crystal, symmetry, system, method, remark, result, experimental value
TaScC, "Pmmn, No. 59", -, "RPA on RPBE's orbitals, for r2SCAN+rVV10's lowest face", -, surface energy in the random phase approximation 1.51 J/m2, -
MgBaGe, "P4/nmm, No. 129", -, r2SCAN+rVV10, -, volume 28.3 Å³ per atom, volume = 28.42 Å³/atom (diffraction)
BiSbTe₃, "P2/m, No. 10", Hf atom occupying a Sb lattice site (HfSb), a hydrogen-like model (on r2SCAN+rVV10's band mass), a hydrogen-like estimate, E_C − E_D (HSE06) 0.00 eV; HSE06 energy separation between the deepest defect level and the nearest band edge 0.00 eV, -
Al₄Ag₄Sc₃, "Immm, No. 71", -, r2SCAN, -, volume 18.4 Å³ per atom, -
Ni₃CoGe₄, "Pm, No. 6", -, PBEsol, -, crystallographic density D_x 8.40 g/cc; decomposition energy (negative if stable) -3 meV per atom; electronic density of states at the Fermi level N(E_F) 0.32 per eV per atom, -
PbCa, "P4/mmm, No. 123", spin polarisation off, r2SCAN+rVV10, -, ΔE_f -0.66 eV atom⁻¹, PbCa (P4/mmm): formation enthalpy = -28.6 kcal/mol (298 K)
FeB-type titanium monoboride, -, -, RPBE, -, adsorption energy of atomic hydrogen at the GGA-RPBE level -1.11 eV, -
inverse spinel NFO, "Imma, No. 74", -, r2SCAN+rVV10, -, volume 10.1 Å³ per atom, -
CoZr₂As(100) surface, "P2₁/m, No. 11", -, r2SCAN, -, surface energy σ 1.57 J/m2, -
La₂PbO₂(103) surface, "I4/mmm, No. 139", -, r2SCAN, -, surface energy σ 0.61 J/m2, -
Ga₃Nb(101) surface, "I4/mmm, No. 139", -, r2SCAN, -, electron work function 4.44 eV, -
CoMn₂, "I4₁/amd, No. 141", spin polarisation off, r2SCAN, -, crystallographic density D_x 9.15 g/cc; E_coh 3.26 eV atom⁻¹; electronic density of states at the Fermi level N(E_F) 1.493 per eV per atom, -